r2SCAN+D3(BJ) predicts that HfZr₃S₃Se₅ [No. 8] has an E_f of -1.7 eV/atom.

DFT-PBEsol predicts that CaTiPb2O6 [P4mm] (on the lattice of BaTiPb2O6) has a CBM effective mass of 0.33 m₀.

DFT-HSE06 gives lead thiosilicate [No. 40] (remark: doubtful: it includes the strain energy of another functional's geometry) an E_f of -0.6 eV/atom.

DFT-HSE06 predicts that InGa₃N₃Sb [No. 8] (constrained to the InAl₃N₃Sb lattice) has a computed bandgap energy of 0.0 eV.

DFT-r2SCAN gives Cu₂CdSnSeTe₃ [No. 8] an a of 8.700 Å, a lattice parameter b of 8.714 Å, a lattice parameter c of 7.446 Å, a mass density of 5.914 g/cm^3, an average nearest-neighbour interatomic distance of 2.547 Å and an angle β between the conventional lattice vectors a and c of 125.3 degrees.

DFT-r2SCAN gives Mg₂Cd₂ZnSe₅ [No. 44] a direction-averaged hole mass m_h (harmonic mean) of 0.428 m₀ and a median optical excitation energy of 5.984 eV.

DFT (LDA) predicts that InBN2 [P-3m1] (remark: without LO-TO splitting) has a maximum zone-center phonon frequency (no LO-TO splitting) of 1514 cm⁻¹.

HSE06+D3 predicts that InSeCl7 [P1] has a cell volume per atom of 31 A^3/atom.

DFT-PBEsol predicts that La3GeS2 [C2/m] (Immm order) has a computed bandgap energy of 0.0 eV.

DFT-r2SCAN gives TaGeW₂Si₂ [No. 38] (at p = 20 GPa) a longest Ge bond length in the first coordination shell of 3.277 Å and a volumetric strain of -7.869 %.

DFT-PBEsol gives TaNb₃P₄ [No. 11] (at p = 3 GPa) a cell volume per atom of 16 A^3/atom.

DFT-PBEsol gives SnGeSi₄C₄ [No. 8] ((010) biaxial strain, ε = -3.6%) a cell volume per atom of 12 A^3/atom.

DFT-r2SCAN predicts that RuCo₄Cu₃ [No. 47] (remark: doubtful: it includes the strain energy of another functional's geometry) has an E_f of 0.1 eV/atom.

MEAM (force field) gives CrCo₂Ni₉ [No. 123] an elastic stiffness constant C44 of 123.0 GPa, a VRH Poisson's ratio of 0.302, a longitudinal acoustic velocity (polycrystalline average) of 5.950 km s⁻¹, a shear sound speed (polycrystalline) of 3.171 km s⁻¹ and a Debye temperature from elastic constants of 473.7 K.

r2SCAN+rVV10 gives Ge₂ZnO₃ [No. 11] (constrained to the Sn₂ZnO₃ lattice) an average nearest-neighbour interatomic distance of 2.001 Å and an average of the 4 shortest interatomic distances from the Ge site of 2.107 Å.

rVV10 gives C₁₂H₃₂N₂S₉ [No. 5] a cell volume per atom of 12 A^3/atom.

GW (G0W0@r2SCAN) gives GeBi₂Sb₂Te₇ [No. 164] a computed bandgap energy of 0.7 eV.

DFT-PBEsol predicts that bismuth nickelate [No. 167] has an E_f of -1.0 eV/atom.

rev-vdW-DF2 predicts that C₇H₈N₄O [No. 4] has a computed minimum vertical band gap of 3.630 eV.

SevenNet-l3i5 (machine-learned potential) predicts that B-type gadolinium(III) oxide has a cell volume per atom of 15 A^3/atom. In the lab, Gd2O3 (Ia-3) shows a volume of 15.80 Å³/atom (293 K, diffraction).

DFT-HSE06 predicts that Nb2MoCrN4 [P-6m2] has an E_f of -0.6 eV/atom.

DFT-PBEsol predicts that Au₃AsS₄ [No. 121] has an E_f of 0.1 eV/atom.

DFT-HSE06 gives Al5P2AsSb2 [R3m] (R3m order with 43% unlike pairs) an a of 4.089 Å, a lattice parameter c of 50.31 Å, a mass density of 3.523 g/cm^3 and an average nearest-neighbour interatomic distance of 2.452 Å.

rev-vdW-DF2 predicts that FePSe₄ [No. 12] has an E_f of -0.2 eV/atom.